DFT results

Task: estimate the HISS result for rhombohedral Mo2Ti3 (R-3m, No. 166) (biaxial ε_∥ = +1%, (0001) plane).
Answer: calculated bandgap 0.00 eV

Q: What does r2SCAN meta-GGA give for monoclinic ordered Al1.5In0.5S3 (Cm, No. 8)?
A: The static dielectric constant ε_0 is 6.6.

Q: What does r²SCAN+SOC give for trigonal In2Pd4Mg3 (P-3m1, No. 164)?
A: The average DOS within approximately ±0.2 eV of the Fermi level is 0.340 states/eV per atom.

Q: What does r2SCAN meta-GGA give for tetragonal B2NP (P-4m2, No. 115)?
A: The conduction-band effective mass is 0.32 mₑ.

Q: What does HSE06 hybrid DFT give for tetragonal ZnAgCuGeS4 (I-4, No. 82) (strained +3.38% in shear between [110] and [001])?
A: The lowest zone-center optical phonon frequency (negative if imaginary) is 61.08 cm-1.

In the lab, GeO2 (amorphous) shows a Debye temperature of 307 K (from elastic constants, sound velocities). In the lab, GeO2 (rutile, P42/mnm) shows a longitudinal speed of sound of 8.56 km/s (293 K, Hill average of single-crystal elastic constants, ultrasonic pulse) and a transverse speed of sound of 4.9 km/s (298 K).
Q: What does PET-OMAD-S (machine-learned potential) give for GeO2 (Pa-3)?
A: The longitudinal wave velocity of the polycrystalline aggregate is 8.322 km s⁻¹, the transverse elastic wave velocity in the polycrystal is 4.763 km s⁻¹ and the elastic-constant Debye temperature T_D is 765.8 K.

Task: estimate the DFT (PBEsol) result for rhombohedral vanadium aluminium carbide (V2AlC) (R3m, No. 160).
Answer: C13 106.1 GPa, C33 338.8 GPa, C44 152.4 GPa, isotropically averaged Drude plasma energy 4.054 eV, bare in-plane plasma frequency ω_p,ab 4.719 eV and bare c-axis plasma frequency ω_p,c 2.182 eV

Task: estimate the GW (G₀W₀@r²SCAN) result for rhombohedral ordered In0.8Al0.2As0.8Sb0.2 (R3m, No. 160) (strained +0.75% in shear between [1-100] and [11-20]) (remark: doubtful: the result may have an error that comes from the set-up or the analysis).
Answer: calculated minimum direct band gap 0.520 eV

Task: estimate the DFT (PBEsol) result for rhombohedral Ca3SeO6 (R-3, No. 148).
Answer: conduction-band effective mass 0.68 mₑ

Task: estimate the r²SCAN+D3(BJ) result for monoclinic ordered MgSiP0.5Sb1.5 (C2, No. 5) (remark: doubtful).
Answer: static dielectric constant ε_0 12.2

Task: estimate the r2SCAN meta-GGA result for LaSi2TaO8 (I-4m2).
Answer: hole effective mass m_h* harmonically averaged over directions 1.249 mₑ

Task: estimate the r2SCAN meta-GGA result for orthorhombic ordered Cs0.75Rb0.25Br0.75I0.25 (Amm2, No. 38) (remark: doubtful).
Answer: hole effective mass m_h* harmonically averaged over directions 2.231 mₑ

Q: What does r²SCAN+SOC give for CoPdPt2N (P4/mmm) (on the lattice of CoPdNi2N)?
A: The calculated bandgap is 0.00 eV.

Task: estimate the HISS+SOC result for tetragonal tantalum digermanide (TaGe2) (I4/mmm, No. 139).
Answer: lowest zone-center optical phonon frequency (negative if imaginary) 170.9 cm-1

Task: estimate the r2SCAN meta-GGA result for SnAg4In3 (P-6m2).
Answer: calculated bandgap 0.00 eV

Task: estimate the HSE06 hybrid DFT result for Ti3Al5 (Pmm2) (remark: doubtful: it includes the strain energy of another functional's geometry).
Answer: enthalpy of formation -0.26 eV per atom

Task: estimate the r2SCAN meta-GGA result for orthorhombic Mo4WNb (Cmmm, No. 65).
Answer: λ 0.289 and mean free path of electrons at 300 K 16.17 nm

Task: estimate the rVV10 result for monoclinic ordered WReTe0.5S0.5Se3 (Pm, No. 6).
Answer: average DOS within approximately ±0.4 eV of the Fermi level 0.397 states/eV per atom, modulus of rigidity (Hill average) 26.91 GPa, VRH-averaged elastic modulus E 67.39 GPa, ω_max(Γ) of the simulation cell 363.2 cm-1 and Hill-averaged Poisson ratio 0.252

Task: estimate the OFR2 result for rhombohedral ordered In0.75Ga0.25P0.25Sb0.75 (R3m, No. 160) (at 2 gigapascals).
Answer: calculated bandgap 0.00 eV

Task: estimate the DFT (PBEsol) result for monoclinic Cd2CaSb2 (C2/m, No. 12).
Answer: incompressibility 45 GPa

Task: estimate the HSE06 hybrid DFT result for tetragonal MoTi4 (I4/m, No. 87).
Answer: enthalpy of formation -0.01 eV per atom

Q: What does SevenNet-l3i5 (machine-learned potential) give for orthorhombic MnBaN3 (Cmcm, No. 63)?
A: The lowest zone-center optical phonon frequency (negative if imaginary) is -141.9 cm-1.

Task: estimate the rev-vdW-DF2 result for In2Al2As3Sb (R3m) (+3% uniaxial strain along [1-100]).
Answer: atomic volume 28.5 Å^3/atom

Task: estimate the optB86b-vdW result for orthorhombic Sn3Cu4Au (Pmm2, No. 25) (remark: doubtful: it includes the strain energy of another functional's geometry).
Answer: enthalpy of formation 0.02 eV per atom

Q: What does HSE06 hybrid DFT give for tetragonal ordered PbS0.25Se0.5Te0.25 (P-4m2, No. 115)?
A: The atomic volume is 40.9 Å^3/atom.

Task: estimate the r2SCAN meta-GGA result for trigonal Ga3AsBi2 (P3m1, No. 156).
Answer: atomic volume 28.8 Å^3/atom

Q: What does HSE06 hybrid DFT give for Y6InBiCO (F-43m)?
A: The incompressibility is 83 GPa.

Q: What does MACE-MPA-0 (machine-learned potential) give for monoclinic Hf3Sr2O8 (C2/m, No. 12)?
A: The modulus of rigidity (Hill average) is 43.44 GPa, the VRH-averaged elastic modulus E is 114.7 GPa, the Hill-averaged Poisson ratio is 0.320, the longitudinal wave velocity of the polycrystalline aggregate is 4.862 km s⁻¹, the transverse elastic wave velocity in the polycrystal is 2.501 km s⁻¹ and the elastic-constant Debye temperature T_D is 335.0 K.

Task: estimate the r²SCAN+D4 result for tetragonal AlCd2CuS4 (I-4, No. 82).
Answer: lowest zone-center optical phonon frequency (negative if imaginary) 61.50 cm-1, direction-averaged optical dielectric constant 5.901 and static refractive index n(0) averaged over directions 2.429

Experiment gives Y2C (R-3m) a volume of 22.71 Å³/atom (diffraction).
Q: What does AM05 give for orthorhombic yttrium hypocarbide (Y2C) (Cmcm, No. 63)?
A: The atomic volume is 22.8 Å^3/atom.

Q: What does PET-OMat-S (machine-learned potential) give for MgPt4ZnSb (P4/mmm) (remark: without LO-TO splitting)?
A: The highest-frequency Γ mode without LO–TO splitting is 300 cm-1.

As measured, SrLi2SiS4 (I-42m) has a band gap of 3.94 eV (powder, 295 K, diffuse reflectance).
Q: What does HSE06 hybrid DFT give for tetragonal SrLi2SiS4 (I-42m, No. 121)?
A: The calculated minimum direct band gap is 3.797 eV.